Calculated properties

crystal, space group, case, functional, remark, result, experiment
SiO2, I4/mmm, at 3 GPa, PBEsol, -, a 8.894 angstrom; cell parameter along the c axis 5.236 angstrom; crystallographic density D_x 1.927 g/cc; average nearest-neighbour interatomic distance 1.600 angstrom; shortest O–neighbor distance in the first coordination shell 1.597 angstrom; first-shell O bond distance (max.) 1.605 angstrom, SiO2 (hexagonal quartz-like) at ambient pressure: density = 2.65 g/cm³
monoclinic SiGe, "P2_1/m, monoclinic", biaxially strained by -2.4% in the (001) plane, GFN1-xTB (tight binding), without LO-TO splitting, ω_max(Γ) 464 1/cm, "Si0.5Ge0.5 (diamond-type random alloy, Fd-3m): highest zone-centre phonon = 490 cm⁻¹ (film, 300 K, Raman scattering)"
orthorhombic AlB6N7, "Fmm2, orthorhombic", -, PBE+D3(BJ), -, electron effective mass 0.55 m0, -
tetragonal SnSi4C5, "I-4, tetragonal", P = 3 GPa, PBEsol, -, volumetric change -1.430 %, -
orthorhombic platinum nickel sulfide PtNiS2, "Pmmm, orthorhombic", biaxially strained by -3% in the (001) plane, SevenNet-l3i5 (machine-learned potential), -, E(ε) − E(0) 11.84 meV/atom; average in-plane stress (σ_xx + σ_yy)/2 (tensile > 0) -3.594 GPa, -
trigonal yttrium indium nitride YInN2, "P3m1, trigonal", -, MACE-MPA-0 (machine-learned potential), -, ΔH_f -0.72 eV per atom, -
Sr3YSi8, R32, -, r2SCAN, -, average volume per atom 22.6 A^3/atom, -
cubic zinc sulfide, -, -, PBE, -, calculated smallest direct gap 2.015 eV, "band gap = 3.7 eV (295 K, optical transmission)"
cubic BaSrHfZrO6, "F-43m, cubic", using the BaSrHfTiO6 cell parameters, r2SCAN, doubtful, hole conductivity effective mass (directional harmonic mean) 1.264 m0, -
cubic Ti-Sn compound Ti3Sn, "Pm-3m, cubic", -, MS2, -, density of electronic states g(E) within roughly 0.2 eV on either side of the Fermi level 1.262 states/eV per atom; mean Fermi velocity ⟨v_F⟩ 1.913 10⁵ m/s, -
Sr2TiNbO6, P4/mmm, -3% biaxial strain in the (001) plane, PET-OMat-S (machine-learned potential), -, average volume per atom 12.5 A^3/atom, -
TiNbCu4, Amm2, -0.5% biaxial strain in the (001) plane, PBEsol, -, density of electronic states g(E) within roughly 0.2 eV on either side of the Fermi level 0.638 states/eV per atom; E(ε) − E(0) 0.492 meV/atom; average in-plane stress (σ_xx + σ_yy)/2 (tensile > 0) -1.036 GPa, -
half-Heusler ScNiSb, -, -, PBEsol, -, lowest ω_opt(Γ) (< 0 if imaginary) 205.1 1/cm, -
orthorhombic calcium titanium tin oxide Ca3Ti2SnO9, "Amm2, orthorhombic", -, PBE, -, calculated smallest direct gap 3.053 eV, -
orthorhombic niobium molybdenum selenide NbMo3Se8, "Pmm2, orthorhombic", uniaxial [001] strain of +1.5%, r2SCAN+D3(BJ), -, a 3.333 angstrom; b-axis lattice constant 12.82 angstrom; cell parameter along the c axis 5.881 angstrom; crystallographic density D_x 6.689 g/cc; average nearest-neighbour interatomic distance 2.539 angstrom; shortest Nb–neighbor distance in the first coordination shell 2.562 angstrom, -
monoclinic Sc4InB2N7, "Cm, monoclinic", -, PET-OMat-S (machine-learned potential), -, ΔH_f -1.01 eV per atom, -